| compound | space group | method | remark | result | measured |
|---|---|---|---|---|---|
| Hf₂BN | R3m | PBEsol | - | rise of pressure for each kelvin at fixed volume and 300 K by PBEsol 3.93 MPa/K; absolute value of the mean linear thermal expansion at 300 K by PBEsol 5.9 10⁻⁶/K | - |
| rock-salt GaN | Fm-3m | r2SCAN+rVV10 | - | density 7.46 g/cm³; energy above competing phases 447 meV/atom; cohesive energy 4.18 eV/atom | GaN (P63mc): density 6.15 g/cm³ (298 K), cohesive energy 205.6 kcal/mol (atomization energy per formula unit) |
| bromine chloride | P4₁22 | the Bethe-Salpeter equation (on r2SCAN's bands) | - | binding energy of the lowest singlet exciton by the Bethe-Salpeter equation 0.971 eV; height of the lowest singlet exciton above the lowest triplet 507.1 meV | - |
| CoU2S5 | C2/c | r2SCAN | - | largest atomic moment 1.87 μB; magnetisation 0.37 T; size of the spin polarisation at Fermi level 100 %; lead of parallel spins over the best other order 9 meV per magnetic atom | - |
| NbKB₂O₆ | Cm | optB86b-vdW | - | energy of formation -2.62 eV per atom | - |
| Cu₂ICl | I-42d | r2SCAN+rVV10 | - | net moment 0.00 μB per atom | - |
| potassium hexafluoronickelate | Fm-3m | HSE06 | - | calculated least direct gap 4.75 eV; density 3.01 g/cm³ | - |
| CuCdSi3As5 | P1 | HSE06 | - | energy of formation -0.13 eV per atom | - |
| WHgRa₂O₆ | Fm-3m | HSE06 | - | volume 15.5 Å³ per atom | - |
| K2Se3 | Cmc21 | r2SCAN | - | hole mass in the heaviest direction 8.68 mₑ; holes' distance to the next band at their edge 0.25 eV; electrons' least distance to the next band, among the states near their edge 1.06 eV; holes' least distance to the next band, among the states near their edge 0.10 eV; distance from the electrons' edge to the other spin's 0.00 eV; distance from the holes' edge to the other spin's 0.00 eV | - |
| vanadia | Pna2₁ | r2SCAN | - | largest longitudinal piezoelectric stress coefficient 1.61 C/m²; largest longitudinal piezoelectric strain coefficient 24.3 pC/N; largest longitudinal piezoelectric voltage coefficient 91.9 mV m/N; largest piezoelectric shear coefficient 46.6 pC/N; hydrostatic piezoelectric coefficient 20.0 pC/N; largest coupling of a longitudinal thickness vibration 12.9 % | - |
| In₂Ba | P6/mmm | r2SCAN | - | energy of formation -0.60 eV per atom | - |
| PbBrCl₃ | P-1 | r2SCAN+rVV10 | - | energy above competing phases 31 meV/atom | - |
| KEuSnF6 | P-6 | r2SCAN+rVV10, calibrated | - | isomer shift of ¹¹⁹Sn 4.39 mm/s | - |
| MoNbHg₂Se₄ | Pmm2 | optB88-vdW | - | energy of formation -0.57 eV per atom | - |
| Hg₂TeS | I-42d | HSE06 | - | calculated band gap 0.00 eV | - |
| disodium tellurate | Pbam | r2SCAN | without LO-TO splitting | top optical phonon 799 cm⁻¹ | - |
| MAB phase Mo2AlB2 | Cmmm | r2SCAN | - | volume 11.1 Å³ per atom | - |
| CuPd₂LiH | P4/mmm | r2SCAN | - | energy of formation -0.28 eV per atom | - |
| Bi₄PbHg₃Na₂ | P4/mmm | r2SCAN+rVV10 | - | density 10.15 g/cm³; energy above competing phases 114 meV/atom; cohesive energy 1.83 eV/atom; states at Fermi level 0.36 per eV per atom | - |
| tantalum dioxide fluoride | P4/mmm | HSE06 | - | calculated least direct gap 4.09 eV; calculated band gap with spin-orbit coupling 2.93 eV; density 6.39 g/cm³ | TaO2F (Pm-3m): optical gap 4.1 eV (powder, diffuse reflectance); TaO2F (perovskite-type with empty A site, Pm-3m): band gap 4.1 eV (powder, diffuse reflectance) |
| wolframite-type ScTaO4 | P2/c | HSE06 | - | calculated band gap 5.83 eV | - |
| Pb₂BaF₆ | P-3m1 | r2SCAN | - | energy of formation -3.09 eV per atom | - |
| GaCuPtNi | P4/nmm | r2SCAN | - | volume 12.6 Å³ per atom | - |